Simulation summary

Ag2PrLiP2 (P-3m1)
functional: r2SCAN+rVV10
free path beyond which half of the heat is carried at 300 K by the Boltzmann equation in r2SCAN: 11.5 nm
share of the heat-carrying phonons' scattering that is by four-phonon collisions at 300 K by the Boltzmann equation in r2SCAN: 22.7 %

rock salt barium telluride (Fm-3m)
functional: a photodiode's simulation (drift-diffusion, with HSE06's gap and AMSET on r2SCAN's bands)
photodiode bandwidth: 1.66 GHz
bandwidth-efficiency product: 1.66 GHz
saturation current density: 112.5 A/cm²
quantum efficiency at 248 nm: 100 %

PbCaSr (Pnma)
functional: G0W0 from r2SCAN, with spin-orbit coupling where it matters, averaged at 300 K, over all directions
mean hole mass by G0W0: 0.349 mₑ

SnIn2ZnP4 (I-42m), temperature: 300, mass of: P, mass: 74.9
functional: Boltzmann equation in r2SCAN+rVV10, with P's mass set to 74.9
mean lattice thermal conductivity at 300 K by the Boltzmann equation in r2SCAN, with one element's mass changed: 22.17 W/(m K)
lattice thermal conductivity in its best direction at 300 K by the Boltzmann equation in r2SCAN, with one element's mass changed: 22.26 W/(m K)
lattice thermal conductivity in its worst direction at 300 K by the Boltzmann equation in r2SCAN, with one element's mass changed: 22.13 W/(m K)
ratio of the best direction's lattice thermal conductivity to the worst's at 300 K by the Boltzmann equation in r2SCAN, with one element's mass changed: 1.01
mean lattice thermal conductivity with one isotope of each element at 300 K by the Boltzmann equation in r2SCAN, with one element's mass changed: 22.45 W/(m K)
mean width of the phonons, as a share of their frequency, at 300 K by the Boltzmann equation in r2SCAN, with one element's mass changed: 0.94 %

(001)-oriented CoSb2-type rhodium diphosphide surface
functional: r2SCAN meta-GGA
remark: perhaps lowered by a distortion
surface energy: 1.20 J/m2

wolframite-type manganese(II) tungstate
functional: Boltzmann equation in r2SCAN
remark: without scattering by spins
ratio of the best direction's lattice thermal conductivity to the worst's at 300 K by the Boltzmann equation in r2SCAN: 2.15
lattice thermal conductivity in its worst direction at 300 K by the Boltzmann equation in r2SCAN: 3.67 W/(m K)
mean lattice thermal conductivity in r2SCAN at 300 K: 5.55 W/(m K)

Mg4TeSe2S (I-42m)
functional: r2SCAN meta-GGA
density: 3.19 g/cm³
energy above competing phases: 27 meV/atom
cohesive energy: 3.53 eV/atom

VIn3O6 (R-3)
functional: r2SCAN meta-GGA
remark: the magnetic order is undecided
net moment: 0.00 μB/atom

(11-20)-oriented CeBaN2 surface (P63/mmc)
functional: r2SCAN meta-GGA
surface energy: 0.77 J/m2

SmCs2F5 (Pnma)
functional: r2SCAN+rVV10
density: 5.01 g/cm³
energy above competing phases: 47 meV/atom

MoSeS (P-3m1)
functional: BSE on r2SCAN
linear dichroism of the S K edge: 0.32 Mb
depth of the S K edge's first peak under the conduction band by the Bethe-Salpeter equation: -0.3 eV

Cu2CoO4 (Fd-3m)
functional: r2SCAN+U
volume: 10.0 Å³/atom

PbMn2O6 (P-31m)
functional: HSE06 hybrid DFT
energy of formation: -1.36 eV/atom

TiSc4N5 (I4/m), double counting: following, bands: r2scan, kelvin: 600, wavelength: 633
functional: r2SCAN+DMFT at 600 K with no U on the anions, paramagnetic
energy of the lowest plasmon by DMFT, for the best-conducting or the mean polarisation: 1.50 eV

Ga4GeSb2Se (I-42m), temperature: 300
functional: Boltzmann equation in PBEsol
remark: without scattering by electrons
mean lattice thermal conductivity at 300 K by the Boltzmann equation in PBEsol: 9.05 W/(m K)
lattice thermal conductivity in its worst direction at 300 K by the Boltzmann equation in PBEsol: 8.29 W/(m K)
ratio of the best direction's lattice thermal conductivity to the worst's at 300 K by the Boltzmann equation in PBEsol: 1.14

Fe14O15 (P-1)
functional: Boltzmann equation in r2SCAN+U
remark: without scattering by spins
ratio of the best direction's lattice thermal conductivity to the worst's at 300 K by the Boltzmann equation in r2SCAN+U: 1.13
lattice thermal conductivity in its worst direction at 300 K by the Boltzmann equation in r2SCAN+U: 5.37 W/(m K)
mean lattice thermal conductivity in r2SCAN+U at 300 K: 5.69 W/(m K)

(01-11)-oriented Th2N2S surface (P-3m1)
functional: r2SCAN+rVV10
surface energy: 1.09 J/m2

WTeS (P-3m1)
functional: HSE06 hybrid DFT
calculated least direct gap: 1.93 eV

Bi2ZnSr (I4/mmm)
functional: r2SCAN meta-GGA
bulk modulus: 37 GPa

SrCaCuP2O8 (P-1)
functional: r2SCAN+U
shear modulus: 37 GPa
Young's modulus: 96 GPa

(11-4)-oriented Ga8Tb3 surface (C2/m)
functional: r2SCAN meta-GGA
surface energy: 0.90 J/m2

In2HgGeAs4 (I-42m), temperature: 300, grain: 20, mass of: Hg, mass: 112.4
functional: Boltzmann equation in r2SCAN+rVV10, with Hg's mass set to 112.4
remark: without scattering by electrons; metallic, and in good metals electrons carry most of the heat; the lattice part leaves out scattering by electrons, so may be too high
lattice thermal conductivity along b at 300 K by the Boltzmann equation in r2SCAN, with one element's mass changed: 4.28 W/(m K)
lattice thermal conductivity along c at 300 K by the Boltzmann equation in r2SCAN, with one element's mass changed: 4.49 W/(m K)
mean lattice thermal conductivity in grains of 20 nm at 300 K by the Boltzmann equation in r2SCAN, with one element's mass changed: 1.31 W/(m K)

wolframite nickel(II) tungstate
functional: HSE06 hybrid DFT
remark: without LO-TO splitting
top optical phonon: 915 cm-1
expt.: highest zone-centre phonon 891 cm⁻¹ (wolframite, monoclinic, powder, Raman)

SnSr4N4 (P-1)
functional: r2SCAN+U
lattice thermal conductivity along a at 300 K by the Boltzmann equation in r2SCAN+U: 3.02 W/(m K)
lattice thermal conductivity along b at 300 K by the Boltzmann equation in r2SCAN+U: 2.54 W/(m K)
lattice thermal conductivity along c at 300 K by the Boltzmann equation in r2SCAN+U: 2.46 W/(m K)
lattice thermal conductivity in its best direction at 300 K by the Boltzmann equation in r2SCAN+U: 3.20 W/(m K)
free path beyond which half of the heat is carried at 300 K by the Boltzmann equation in r2SCAN+U: 30.5 nm
mean lattice thermal conductivity with one isotope of each element at 300 K by the Boltzmann equation in r2SCAN+U: 2.74 W/(m K)

ScInTe3 (R3m)
functional: MPB, on r2SCAN with the gap of HSE06
least pitch of two waveguides at 1310 nm: 974 nm

(11-21)-oriented Ga6La2Sr surface (P6/mmm)
functional: r2SCAN meta-GGA
surface energy: 0.92 J/m2

B2 CoFe (Pm-3m)
functional: r2SCAN meta-GGA
shear modulus: 117 GPa
Young's modulus: 293 GPa

stannite InZn2CuS4
functional: r2SCAN meta-GGA
bulk modulus: 76 GPa

CuSi2P3 (Cc)
functional: HSE06 hybrid DFT
calculated least direct gap: 0.98 eV

AgCuHgGeTe4 (I-4), (114) surface
functional: r2SCAN meta-GGA
surface energy: 0.34 J/m2

CdMgSe2 (P-4m2), temperature: 300, grain: 20
functional: r2SCAN+rVV10
lattice thermal conductivity along c at 300 K by the Boltzmann equation in r2SCAN: 5.99 W/(m K)

(102)-oriented Sn2GaPd8 surface (P4/mmm)
functional: r2SCAN meta-GGA
work function: 4.47 eV